[r2SCAN] Cr4InAlC2 in P-6m2, (11-20) surface plane, thickness t = 5.7 Å: density of states within about 0.2 eV of the Fermi level = 0.597 states/eV per atom, spin polarisation near the Fermi level = 11.42 %, largest spin moment on one atom = 2.907 μB
[r2SCAN] BaPtAuBiSb in P21/m, (100) surface plane, thickness t = 9.8 Å: work function = 3.70 eV
[HSE06] Ti4Ir7Si6 in Im-3m, V substituting for Ti, 1 in 8: density of states within about 0.4 eV of the Fermi level = 0.297 states/eV per atom, spin polarisation near the Fermi level = -1.80 %, net spin moment of the cell = 1.869 μB, largest spin moment on one atom = 2.084 μB
[r2SCAN+SOC] Ca2Pt2In in C2/c, (010) surface, 11.3 Å film: work function = 3.38 eV
[vdW-DF-cx] hexagonal YH3O3 in P63/m, (0001) surface, 3.5 Å film (remark: doubtful: it includes the strain energy of another functional's geometry): surface energy = 0.52 J/m2
[r2SCAN] Sr4Ir2O9 in P-3m1: magnetic moment = 0.27 μB/atom
[optPBE-vdW] Hf2TiGeO8 in Cmmm, Si substituting for Ge, 1 in 4 (remark: doubtful: it includes the strain energy of another functional's geometry): substitution energy = -2.47 eV
[r2SCAN] SrPtZn in P-62m, (10-10) surface plane, thickness t = 18.8 Å: surface energy = 0.87 J/m2
[PBEsol] MgCu3Zn9 in P-1, neutral Mg-on-Zn antisite (14-fold site), 26-atom cell: density of states within about 0.4 eV of the Fermi level = 0.285 states/eV per atom
[r2SCAN-L] Rb2TlInO4 in P2/m, neutral Rb monovacancy (site 2 of 2), 32-site supercell, all Δμ = 0 relative to the elemental phases (remark: doubtful: it includes the strain energy of another functional's geometry): formation energy = 2.91 eV
[PBEsol] InGa3PAs3 in P1, Si substitutional on As (next to 2 Ga and 2 In), substitution level 1/12: substitution energy = 1.36 eV
[r2SCAN] V5Se4 in I4/m, Rh substitutional on vanadium (12-fold site), substitution level 1/15 (remark: doubtful: the cells may differ in a second way, such as a distortion that only some of them made, so their differences needn't come from the stated change): lattice constant a = 9.102 Å, lattice constant c = 3.586 Å, mean distance from the doped site to its 12 nearest neighbours = 2.628 Å, change in volume per atom = 3.579 %
[HSE06] ordered Ba0.2Ca0.8Te in C2/m: volume = 34.7 Å³/atom
[HSE06] InGaTe3 in Cc: calculated band gap = 1.42 eV
[PET-OMat-S (machine-learned potential)] Co5Te6 in R-3: bulk modulus = 86 GPa
[vdW-DF2] CsRbCd2Sb2 in P4mm, In substitutional on Cd, substitution level 1/8: density of states within about 0.4 eV of the Fermi level = 0.130 states/eV per atom
[HSE06] TiTaAlC in P-6m2, neutral Ne interstitial, 32-site supercell, all Δμ = 0 relative to the elemental phases (remark: doubtful: it includes the strain energy of another functional's geometry): formation energy = 5.65 eV
[LDA] Mg2PdBi in P4/mmm, (110) surface plane, thickness t = 7.0 Å (remark: doubtful: it includes the strain energy of another functional's geometry): surface energy = 0.74 J/m2
[r2SCAN] ZrTi3CrC5 in R3m, neutral Ti antisite on the Cr site, 40 atoms/cell: density of states within about 0.4 eV of the Fermi level = 0.229 states/eV per atom, spin polarisation near the Fermi level = 34.42 %, net spin moment of the cell = 4.756 μB, largest spin moment on one atom = 1.809 μB
[r2SCAN+D4+SOC] In4Ga2Se5S in P3m1, neutral In vacancy (site 3 of 4), 36-atom cell, from the pure elements (remark: doubtful): formation energy = 2.96 eV
[r2SCAN] Mo2Zn, (10-10)-oriented film, thickness ≈ 12 Å, indexed as {211} in the underlying cubic cell: work function = 3.87 eV
[GW (G₀W₀@PBE)] antifluorite Na2Se in Fm-3m: calculated widest gap near the Fermi level = 3.625 eV, calculated gap between filled and empty levels = 3.625 eV
[OFR2] ThAu2In in Fm-3m (remark: doubtful: it includes the strain energy of another functional's geometry): formation energy = -0.67 eV/atom
[PBEsol] Ta2Ru3 in I4/mmm, (110) surface plane, thickness t = 6.7 Å: density of states within about 0.2 eV of the Fermi level = 1.191 states/eV per atom
[HSE03] ZrNi2Ga, (110) film, about 8 Å thick, with Al for the outermost Ga: calculated band gap = 0.00 eV
[PET-OMat-S (machine-learned potential)] ScNi2Ge3 in I4/mmm (remark: without LO-TO splitting): highest zone-center phonon = 317 cm-1
[rev-vdW-DF2] Pt3TeSSe4 in P3m1, neutral S monovacancy, 36 atoms/cell: density of states within about 0.4 eV of the Fermi level = 0.281 states/eV per atom
[BEEF-vdW] skutterudite SrRu4Sb12, In substitutional on Sb, substitution level 1/24: density of states within about 0.4 eV of the Fermi level = 0.546 states/eV per atom
[PBEsol] Ba2Ag2CoO2Se2 in I4/mmm, (100) surface plane, thickness t = 8.1 Å: calculated band gap = 0.00 eV [experimental value: bulk Ba2Ag2CoO2Se2 (I4/mmm): band gap 1.49 eV (optical)]
[HSE06] Zr5V2C2N5 in P1, neutral N monovacancy (site 5 of 5), 28-site supercell, all Δμ = 0 relative to the elemental phases (remark: doubtful: it includes the strain energy of another functional's geometry): formation energy = 3.49 eV
[LDA] CrRu5Si4 in P4/mmm (remark: not the ground state; doubtful): spin polarisation near the Fermi level = -5.11 %
[PBEsol] Ag4TeSe5 in I4/m: density of states within about 0.4 eV of the Fermi level = 0.444 states/eV per atom